DFT results

LDA predicts that MgIr2In in Fm-3m (remark: without LO-TO splitting) has a top zone-centre optical mode of 306 cm^-1.
LDA gives RbMgBi in P4/nmm (-2.25% biaxial strain in the (110) plane, other dimensions held) (remark: without LO-TO splitting) a top zone-centre optical mode of 255 cm^-1.
N12 predicts that Na2HgS2 in I4/mmm (on the lattice of Na2HgSe2) (remark: without LO-TO splitting) has a top zone-centre optical mode of 352 cm^-1.
PET-MAD-S 1.6 (machine-learned potential) gives HfTeF2 in R3m (remark: without LO-TO splitting) a top zone-centre optical mode of 481 cm^-1.
GGA-PBEsol gives Ba₂Sr₂Cd₄Si₃Ge in I4mm, No. 107 (on the lattice of Ba2Sr2Mg4Si3Ge) (remark: without LO-TO splitting) a top zone-centre optical mode of 230 cm^-1.
LDA predicts that SnGeO₄ in Cmmm, No. 65 (remark: without LO-TO splitting) has a top zone-centre optical mode of 797 cm^-1.
r2SCAN+D3(BJ) predicts that PF₅ in P6₃/mmc, No. 194 (at 1 GPa) (remark: without LO-TO splitting) has a top zone-centre optical mode of 1006 cm^-1.
GGA-PBEsol predicts that Au4SnSb in C2/m (remark: without LO-TO splitting) has a top zone-centre optical mode of 127 cm^-1.
r²SCAN gives Y10PN in P2/m (+3% biaxial strain in the (001) plane) (remark: without LO-TO splitting) a top zone-centre optical mode of 360 cm^-1.
r²SCAN gives BaFeZnF6 in P312 (remark: doubtful: the run may have ended in a false, metastable or unconverged electronic or spin state; without LO-TO splitting) a top zone-centre optical mode of 443 cm^-1.
HSE predicts that cubic antiperovskite Ca3GeO in Pm-3m (remark: without LO-TO splitting) has a top zone-centre optical mode of 336 cm^-1.
r²SCAN gives MgCd₃S₄ in R3m, No. 160 (remark: without LO-TO splitting) a top zone-centre optical mode of 367 cm^-1.
PET-OMat-S (machine-learned potential) predicts that MgHg₃SeTe₂S in Pm, No. 6 (on the lattice of MgCd3SeTe2S) (remark: without LO-TO splitting) has a top zone-centre optical mode of 334 cm^-1.
GAM predicts that Ca2BiIO6 in R3 (remark: without LO-TO splitting) has a top zone-centre optical mode of 657 cm^-1.
GGA-PBEsol predicts that LaYGa₂Zn₂ in P-3m1, No. 164 (remark: without LO-TO splitting) has a top zone-centre optical mode of 217 cm^-1.
HSE predicts that ScZrRuPt in F-43m, No. 216 (+2% biaxial strain in the (001) plane, other dimensions held) (remark: without LO-TO splitting) has a top zone-centre optical mode of 244 cm^-1.
PET-OMat-S (machine-learned potential) gives HfZrCoNi in Amm2, No. 38 (+2% biaxial strain in the (001) plane) (remark: without LO-TO splitting) a top zone-centre optical mode of 214 cm^-1.
GFN1-xTB (tight binding) predicts that alpha-Ti in P6₃/mmc, No. 194 (+2.4% biaxial strain in the (10-10) plane, other dimensions held) (remark: without LO-TO splitting) has a top zone-centre optical mode of 280 cm^-1.
HSE predicts that SiO₂ in Pnma, No. 62 (remark: without LO-TO splitting) has a top zone-centre optical mode of 1028 cm^-1. In experiments on SiO2 (rutile (stishovite), P42/mnm), the highest zone-centre phonon is 967 cm⁻¹ (Raman scattering).
HISS predicts that VMoF₆ in R-3, No. 148 (+2.25% uniaxial strain along [11-20]) (remark: without LO-TO splitting) has a top zone-centre optical mode of 661 cm^-1.
HSE predicts that Ir3CuAl4 in P4/mmm (on the lattice of Co3CuAl4) (remark: without LO-TO splitting) has a top zone-centre optical mode of 526 cm^-1.
r2SCAN+D3(BJ) predicts that rhombohedral InSe (-2% uniaxial strain along [1-100]) (remark: without LO-TO splitting) has a top zone-centre optical mode of 231 cm^-1. In experiments on unstrained InSe (gamma (layered), R3m), the highest zone-centre phonon is 227 cm⁻¹ (Raman).
HSE gives MgTlO₆I in P312, No. 149 (at 4 GPa) (remark: without LO-TO splitting) a top zone-centre optical mode of 765 cm^-1.
HSE predicts that Mo2AlRh in Cmmm (remark: without LO-TO splitting) has a top zone-centre optical mode of 359 cm^-1.